C6H3Br3O2 (P212121): theory against experiment

Volume: calculated: r2SCAN+rVV10 14.07 Å³/atom | lab: 14.42 Å³/atom (120 K, diffraction)